Calculated properties

DFT (PBE) run on AgCuGeSe3 in Cm, No. 8 finished: formation energy = -0.22 eV per atom
rev-vdW-DF2 run on Cu2GeS3 in Cc, on the lattice of Cu2GeSe3 (remark: doubtful: the gap is so narrow that the bands may be crossed or inverted) finished: calculated smallest direct gap = 0.118 eV; vs experiment: unstrained Cu2GeS3 (Cc): band gap = 1.59 eV (exciton photoluminescence)
EAM (force field) run on B2 WMo finished: energy relative to the Ama2 structure = -64.93 meV/atom
DFT (PBEsol) run on HgZn3Te4 in P3m1, No. 156 (remark: without LO-TO splitting) finished: highest zone-center phonon = 192 cm⁻¹
DFT (PBE) run on Ru2CoCu in Pmmm, -3% biaxial strain in the (001) plane (remark: doubtful) finished: density of states within about 0.2 eV of the Fermi level = 1.376 states/eV per atom, mean Fermi velocity = 2.994 10⁵ m/s
DFT (PBE) run on TiSnS4, sheet, -2% biaxial strain in its plane finished: energy relative to the unstrained cell = 9.296 meV/atom, mean in-plane stress, positive in tension = -1.850 N/m
PET-OMat-S (machine-learned potential) run on Sr2SiCO6 in R32, +1% biaxial strain in the (0001) plane finished: volume = 15.9 Å³ per atom
DFT (PBEsol) run on Au4Pb2P3Sb in Cm, +2% uniaxial strain along [100], other dimensions held finished: density of states within about 0.2 eV of the Fermi level = 0.352 states/eV per atom, uniaxial stress, positive in tension = 3.189 GPa